With PBEsol, we obtain for LiGaO2 (I-42d, tetragonal) a theoretical smallest direct gap of 3.241 eV. In the lab, LiGaO2 (Pna21) shows a band gap of 5.6 eV (powder, optical band gap).
Calculations on CdI2-type SiS2 (P-3m1) with ωB97X yield a theoretical smallest direct gap of 7.589 eV.
Calculations on SiGe (Pmma, orthorhombic) (under biaxial strain of +1.5% in the (010) plane) with HSE06 yield a theoretical smallest direct gap of 1.091 eV.
With DD-RSH-CAM, we obtain for CsRbTeF6 (P3, trigonal) a theoretical smallest direct gap of 9.075 eV.